DFT results

According to r²SCAN, YNiGe3 (Cmmm) has a calculated electronic band gap of 0.00 eV. Experiment gives YNiGe3 (Cmmm) a band gap of 0 eV (a metal, no gap).

According to r²SCAN+D3(BJ), Ba2Ga2Al2Se5S3 (P1) has a calculated electronic band gap of 2.62 eV.